Computed values

With r2SCAN meta-GGA, we obtain for Au₂ZnSiSe₄ (Pmn2₁) (uniaxial strain ∥ [001]: -1%) a volume of 24.4 Å³ per atom.
With DFT (PBEsol), we obtain for Ba₂Ni₃Sb₂O₂ (I4/mmm) an energy of formation of -1.10 eV per atom.
With PBEsol0, we obtain for Rb3NaS2 (P-4m2) a calculated smallest direct gap of 3.542 eV.
With DFT (PBEsol), we obtain for Ta₂Cr₃C₂N₃ (P3m1) (cell parameters taken from Ta₂Mo₃C₂N₃) a calculated band gap of 0.00 eV.
With MACE-MPA-0 (machine-learned potential), we obtain for UPt₂Si₂ (I4/mmm) a volume of 17.1 Å³ per atom. In experiments on UPt2Si2 (P4/nmm), the volume is 17.07 Å³/atom (diffraction).
With DFT-LDA, we obtain for NaCu₂VS₄ (P-42m) (+2.4% strain along the [110] axis, no transverse cell relaxation) a calculated smallest direct gap of 1.058 eV.
With N12, we obtain for BaCu₂BiSb (Pmmn) (remark: doubtful) a density of states within about 0.2 eV of the Fermi level of 0.361 states/eV per atom.
With DSH, we obtain for C4H8N2O2Se (P-1) (+3% uniaxial strain along [010]) a calculated smallest direct gap of 5.204 eV.
With PET-OMat-S (machine-learned potential), we obtain for SnCdS₂ (P-3m1) a volume of 23.2 Å³ per atom.
With HSE06+D3, we obtain for C₄H₇BrINS₂ (Cc) a lattice constant a of 15.79 Å, a lattice constant b of 5.784 Å, a lattice constant c of 12.43 Å, a density of 2.414 g/cm³, a mean distance to the nearest neighbour of 1.390 Å and a β of the conventional cell of 124.5 °. Measurements on C4H7BrINS2 (Cc) find a = 15.687, b = 5.807, c = 12.675 Å (293 K, X-ray diffraction, on the paper's own axes).
Calculations on HfSiC2 (R3m) with r2SCAN meta-GGA yield a volume of 13.1 Å³ per atom.
With HSE06 hybrid DFT, we obtain for W₄CuAgGa₂ (Pm) (ε_biax = +3% in the (001) plane, all other strains zero) a density of states within about 0.2 eV of the Fermi level of 0.308 states/eV per atom, an energy relative to the unstrained cell of 30.57 meV/atom and a mean in-plane stress, positive in tension of 10.71 GPa.
Calculations on TaTi₄W₅ (P4/mmm) with r2SCAN meta-GGA yield a volume of 16.1 Å³ per atom.
Calculations on 36H-SiC (P3m1) (uniaxial strain ∥ [0001]: +4.5%) with EDIP (force field) yield an energy relative to the unstrained cell of 26.00 meV/atom and a uniaxial stress, positive in tension of 17.79 GPa.
With HSE06 hybrid DFT, we obtain for CrSCl (Pmmn) (+0.5% biaxial strain in the (001) plane) (remark: doubtful) a calculated band gap of 1.73 eV.
With HISS, we obtain for Co₂NiIrAl₄ (Pmm2) a calculated band gap of 0.00 eV.
Calculations on Nb₄Mn₄Ni₄GaSi₃ (P-43m) with MACE-MPA-0 (machine-learned potential) yield a lowest optical phonon at the zone centre (negative if imaginary) of 18.96 cm⁻¹.
With PET-OMAD-S (machine-learned potential), we obtain for Sn₄Ge₁₀SiC (P1) a volume of 23.6 Å³ per atom.
Calculations on stannite Cu₂CdSnS₄ with TPSS (remark: doubtful: the gap is so narrow that the bands may be crossed or inverted) yield a calculated band gap of 0.10 eV. When it is measured, the band gap is 1.39 eV (tetragonal).
With DFT (PBEsol), we obtain for Li2EuGeS4 (I-42m) (+1.5% biaxial strain in the (100) plane) a net moment of 0.88 μB per atom.
With rigid-ion Morse (force field), we obtain for SrCu₂O₂ (I4₁/amd) (+3% (100) biaxial strain) an energy relative to the unstrained cell of 12.35 meV/atom and a mean in-plane stress, positive in tension of 4.405 GPa.
Calculations on CdGeO₂ (Cm) with r²SCAN+rVV10 yield an energy of formation of -1.27 eV per atom.
With DFT-LDA, we obtain for CClN (R3m) an elastic constant C13 of 1.90 GPa, an elastic constant C33 of 108.5 GPa, an elastic constant C44 of 3.10 GPa and a Poisson's ratio (Hill average) of 0.297.
With HSE06 hybrid DFT, we obtain for famatinite-type In3GaAs4 (I-42m) (+3% uniaxial strain along [001], other dimensions held) a calculated smallest direct gap of 0.301 eV. In the lab, unstrained In3GaAs4 (alloy, F-43m) shows a band gap of 0.57 eV (13 K, photoluminescence).